First-principles data

SCAN predicts that ZnBeSeTe (Pmm2) (uniaxially strained by +2.4% along [001]) has a volume of 23 Å³ per atom.
PBEsol predicts that CaAlAsO (P63mc) has a lowest optical phonon at the zone centre (negative if imaginary) of 75.72 cm⁻¹, a mean electronic relative permittivity of 6.675, a mean lattice thermal conductivity at 300 K of 7.675 W/(m K), a lattice thermal conductivity across the c axis at 300 K of 8.658 W/(m K), a lattice thermal conductivity along the c axis at 300 K of 5.709 W/(m K) and a mean lattice thermal conductivity at 300 K with a single isotope of each element of 7.719 W/(m K).
r²SCAN gives AlB2 (P6/mmm) a density of states within about 0.4 eV of the Fermi level of 0.117 states/eV per atom, a shear modulus (Hill average) of 130.6 GPa, a Young's modulus (Hill average) of 320.4 GPa, an elastic constant C11 of 600.5 GPa, an elastic constant C12 of 102.7 GPa and an elastic constant C13 of -2.63 GPa. As measured, AlB2 (P6/mmm) has a Young's modulus of 500 GPa (platelet).
PET-OMat-S (machine-learned potential) gives InCu5 (C2/m) (-1.5% biaxial strain parallel to (001)) a lowest optical phonon at the zone centre (negative if imaginary) of 71.07 cm⁻¹.
r2SCAN0 predicts that Ga4N3P (Pm) (on the lattice of Al4N3P) has a calculated band gap of 1.6 eV.
GW (G0W0@PBEsol) predicts that Sr2KTl3O4 (Cm) has a calculated band gap of 2.3 eV.
MACE-MPA-0 (machine-learned potential) predicts that ordered Cs1.5Rb0.5PdH4 (P-4) has a shear modulus (Hill average) of 6.09 GPa, a Young's modulus (Hill average) of 16.23 GPa, a highest zone-centre vibration of the computed cell of 1854 cm⁻¹, an energy of mixing from Cs2PdH4 and Rb2PdH4 in the P42/mnm structure of 3.459 meV/atom, a Poisson's ratio (Hill average) of 0.332 and a longitudinal speed of sound in a polycrystal of 2.631 km/s.
vdW-DF3-opt1 gives ordered Ba0.5Ca0.5CuGa (P-3m1) an energy of formation of -0.3 eV per atom.
vdW-DF2 predicts that AuBaP (I41md) has an energy of formation of -1.0 eV per atom.
HSE06 predicts that VCsTe2 (C2/c) has a net moment of 0.5 μB per atom.
r²SCAN predicts that CsLiZnS2 (I-4m2) has a density of 3.865 g/cm³, a mean distance to the nearest neighbour of 2.647 Å, a lattice constant a of 4.044 Å, a lattice constant c of 14.16 Å and a mean distance from the S site to its 4 nearest neighbours of 2.400 Å.
LDA gives MgHgS2 (Cm) a hole mass (harmonic mean over directions) of 0.329 m_e.
MS2 gives GaSiCN (P3m1) a volume of 11 Å³ per atom.
PBEsol+D3(BJ) predicts that ordered AlTeBr0.25Cl0.25I0.5 (P1) has a calculated smallest direct gap of 1.926 eV.
LDA predicts that BaSbAsO6 (P312) has a volume of 14 Å³ per atom.
SOGGA11 predicts that MoP2 (Cmc21) has a density of states within about 0.2 eV of the Fermi level of 0.171 states/eV per atom.
r2SCANh predicts that ordered MgMnSe0.5Te1.5 (P-4m2) (remark: not the ground state) has a net moment of 1.2 μB per atom.
r²SCAN gives PdPtAuCu2 (Cm) a density of 14.58 g/cm³, a mean distance to the nearest neighbour of 2.627 Å, a lattice constant a of 8.357 Å, a lattice constant b of 3.925 Å, a lattice constant c of 5.841 Å and a β of the conventional cell of 131.9 °.
PBEsol gives ordered AgGaS1.5Te0.5 (C2) (-0.75% biaxial strain parallel to (010)) a volume of 23 Å³ per atom.
PBEsol gives Pt (R-3m) a resistivity from phonons at 300 K (in the basal plane) of 13.38 μΩ cm, a resistivity from phonons at 300 K (along c) of 20.74 μΩ cm, an electron-phonon coupling constant λ of 0.692 and an electrons' mean free path at 300 K of 3.612 nm. In experiments on Pt (Fm-3m), the resistivity is 10 μΩ cm (bulk) and the electron–phonon coupling constant is 0.6 (empirical, from tunnelling, Tc and specific heat). In experiments on Pt (phase not stated), the resistivity is 10.5 μΩ cm (298 K, listed as dc conductivity).
BEEF-vdW gives Ag2HgGeTe4 (I-42m) an energy of formation of -0.1 eV per atom.
r²SCAN predicts that Al6RhNi3Nb2 (I4mm) (pressure: 10 GPa) has a lowest optical phonon at the zone centre (negative if imaginary) of 139.1 cm⁻¹.
PBEsol predicts that CrBa2SbSO5 (I4mm) has a lowest optical phonon at the zone centre (negative if imaginary) of -80.71 cm⁻¹.
PBEsol+DMFT predicts that Au3Pd (I4/mmm) has a largest lasting moment of a d shell in the paramagnet of 0.008 μB, a largest instantaneous moment of a d shell of 0.622 μB and a mass enhancement of the quasiparticles of 1.013.
r2SCAN+SOC predicts that NbTi3Zr4Ge4 (I-42m) has a density of states within about 0.4 eV of the Fermi level of 0.696 states/eV per atom and an energy of mixing from ZrTiGe and ZrNbGe in the P4/nmm structure of -5.025 meV/atom.
r²SCAN gives orthorhombic WP (uniaxially strained by -1% along [100]) a lattice constant a of 5.680 Å, a lattice constant b of 3.272 Å, a lattice constant c of 6.230 Å, a density of 12.32 g/cm³, a mean distance to the nearest neighbour of 2.455 Å and a shortest distance from P to its first shell of neighbours of 2.455 Å. Experimentally, WP (Pnma) has a = 5.732, b = 3.249, c = 6.225 Å (single crystal, 120 K, single-crystal XRD, on the paper's own axes). Experimentally, unstrained WP (Pnma) has a density of 12.4 g/cm³.
r²SCAN predicts that CuSr2O3 (Immm) (+2.4% biaxial strain parallel to (001)) has a lattice constant a of 3.594 Å, a lattice constant b of 4.023 Å, a lattice constant c of 12.41 Å, a density of 5.308 g/cm³, a mean distance to the nearest neighbour of 2.117 Å and a shortest distance from O to its first shell of neighbours of 1.914 Å. Experimentally, CuSr2O3 (Immm) has a = 3.503, b = 3.916, c = 12.716 Å (diffraction, on the paper's own axes).
TM predicts that SnGaKS4 (I-4) (-0.75% biaxial strain parallel to (001)) has a volume of 27 Å³ per atom.
vdW-DF-cx predicts that GaZnZr (F-43m) (in the ZrCuGa lattice) has a density of states within about 0.2 eV of the Fermi level of 0.496 states/eV per atom and a mean Fermi velocity of 5.097 10⁵ m/s.
DD-RSH-CAM+SOC gives Rb2TeBr6 (I4/m) a calculated band gap of 3.4 eV. In the lab, Rb2TeBr6 (Fm-3m) shows an optical gap of 2.19 eV (optical).
r²SCAN gives tetragonal PbTiO3 (P4mm) (+2% uniaxial strain along [100]) (remark: doubtful: two programs disagree under PBEsol) a lattice constant c of 4.359 Å, a shortest distance from O to its first shell of neighbours of 1.745 Å and a mean transverse strain of -1.427 %. In the lab, unstrained PbTiO3 (tetragonal perovskite, P4mm) shows a = 3.902, c = 4.143 Å.
LDA gives Ge5Sn (I-4m2) a density of states within about 0.2 eV of the Fermi level of 0.059 states/eV per atom.